First-principles data

formula	space group	case	theory	remark	result	measured
AlB2-type VB2	P6/mmm	(11-20) surface, 6.0 Å film	PBE	-	mean distance to the nearest neighbour 1.894 Å; distance between the film's outermost nuclei 4.539 Å; shortest distance between two atoms 1.689 Å	-
BiCrO3	R32	-	HSE03	-	net magnetic moment 0.60 μB/atom	BiCrO3 (C2/c): saturation moment per atom = 0.01 μB (in a saturating field, approximate weak net moment of antiferromagnet, below 120 K)
HfZrO4	Pc	(010) surface, 5.0 Å film	PBE+rVV10L	-	calculated smallest direct gap 3.526 eV	-
SbGaSe$_{2}$Te	Cm	2D slab, 1-layer	r2SCAN+D3(BJ)	doubtful	work function 5.11 eV	-
barium strontium titanium oxide (BaSrTi$_{2}$O$_{6}$)	P4mm	N$_{\mathrm{O}}$ (site 4 of 4), 8.33% N-doped	r2SCAN	-	lattice constant a 3.961 Å; lattice constant c 7.975 Å; mean distance from the doped site to its 2 nearest neighbours 1.957 Å; change in volume per atom 0.561 %	-
(010)-oriented CrB-type ZrSi surface	-	t$_{film}$ = 19.8 Å	PBEsol	-	mean distance to the nearest neighbour 2.611 Å; distance between the film's outermost nuclei 17.34 Å; shortest distance between two atoms 2.439 Å	-
HfSiC2	R3m	-	PET-OMAD-S (machine-learned potential)	-	volume 13.0 Å³/atom	-
(11$\bar{2}$0)-oriented anti-CdI2-type Ti$_{2}$O surface	-	t$_{film}$ = 7.4 Å	PBE	-	density of states within about 0.2 eV of the Fermi level 0.873 states/eV per atom	-
(10$\bar{1}$0)-oriented wurtzite HgTe surface	-	t$_{film}$ = 15.9 Å	PBE	-	calculated band gap 0.21 eV	bulk HgTe (phase not stated): band gap = 0.0 eV (zero-gap material)
ordered NbAs$_{0.5}$P$_{0.5}$	Pmm2	-	PBEsol	-	formation energy -0.92 eV/atom	-
(110)-oriented zinc-blende ZnTe surface	-	t$_{film}$ = 4.3 Å	PBE	doubtful: it includes the strain energy of another functional's geometry	surface energy 0.26 J/m2	surface energy = 0.56 J/m² ((110) face, fracture energy, fracture experiments)
NaLi2Bi3S6	C2/m	-	optB88-vdW	doubtful: the cell and its end members may not have kept one structure	energy of mixing from NaBiS2 and LiBiS2 in the R-3m structure 6.290 meV/atom	-
Na2Pt	P63/mmc	(10-10) surface, 12.7 Å film	PBE	doubtful: it includes the strain energy of another functional's geometry	surface energy 0.29 J/m2	-
(100)-oriented face-centered tetragonal In surface	-	t$_{film}$ = 13.4 Å	r2SCAN	-	calculated band gap 0.00 eV	bulk In (I4/mmm): band gap = 0 eV (a metal, no gap)
rutile HfO2	P42/mnm	(001) surface, 6.4 Å film	r2SCAN	doubtful: it includes the strain energy of another functional's geometry	surface energy 1.87 J/m2	-
aluminum nitride (AlN)	-	(110) slab, ~11 Å thick, outermost Al replaced by B	HSE06	-	calculated smallest direct gap 2.684 eV	-
TiSSe	P3m1	2D slab, 2 layers thick	LDA	doubtful	work function 5.64 eV	-
ScAl2P3	P-6m2	(11-20) surface, 3.6 Å film	PBE	-	electron affinity 4.60 eV	-
(110)-oriented chalcopyrite AgGaS$_{2}$ surface	-	t$_{film}$ = 8.0 Å	PBEsol	-	surface energy 0.44 J/m2	-
lead cadmium zinc selenide (PbCd$_{2}$Zn$_{3}$Se$_{6}$)	Cm	-	RPBE	doubtful: it includes the strain energy of another functional's geometry	formation energy -0.57 eV/atom	-
LaBC	I4mm	Ba$_{\mathrm{La}}$, site fraction 1/8	PBEsol	-	density of states within about 0.4 eV of the Fermi level 0.421 states/eV per atom	-
lithium arsenide (Li$_{3}$As)	Fm$\bar{3}$m	(110) facet, t$_{film}$ = 6.5 Å	HSE03	-	calculated band gap 1.15 eV	-
tin oxide (SnO)	Pmn2$_{1}$	2D slab, 2 layers thick	SCAN	-	calculated smallest direct gap 2.725 eV	bulk SnO (P4/nmm): smallest direct gap = 2.27 eV
yttrium nickel germanide (Y$_{2}$Ni$_{2}$Ge)	Immm	(100) facet, t$_{film}$ = 8.2 Å	r2SCAN+rVV10	-	density of states within about 0.2 eV of the Fermi level 0.680 states/eV per atom	-
TiAl intermetallic	P$\bar{6}$m2	(11$\bar{2}$0) facet, t$_{film}$ = 8.6 Å	LDA	doubtful: it includes the strain energy of another functional's geometry	surface energy 1.72 J/m2	-
Fe2CoO3	I4/mmm	-	PBEsol	doubtful	formation energy -0.80 eV/atom	-
(010)-oriented MnP-type CoAs surface	-	t$_{film}$ = 5.2 Å	r2SCAN+rVV10	-	density of states within about 0.4 eV of the Fermi level 0.612 states/eV per atom; spin polarisation near the Fermi level -26.58 %; largest spin moment on one atom 1.135 μB	-
1T-Nb$_{2}$CS$_{2}$	-	2D slab, 2 layers thick	LDA	-	density of states within about 0.2 eV of the Fermi level 0.282 states/eV per atom	-
titanium palladium silicide (TiPdSi$_{2}$)	Pmc2$_{1}$	(010) facet, t$_{film}$ = 14.3 Å	PBEsol	-	work function 4.72 eV	-
WSSe	R3m	2D slab, 2 layers thick	HSE06@PBE	doubtful	ionization energy 4.43 eV	-
FePt$_{2}$Hg intermetallic	P4/mmm	V$_{\mathrm{Hg}}^{0}$, 32 atoms/cell	r2SCAN	-	density of states within about 0.4 eV of the Fermi level 0.511 states/eV per atom; spin polarisation near the Fermi level -51.29 %; largest spin moment on one atom 3.490 μB	-
orthorhombic SrZrO$_{3}$	Pnma	-	PBE	doubtful: it includes the strain energy of another functional's geometry	formation energy -3.41 eV/atom	formation enthalpy = -1767.3 kJ/mol (298 K)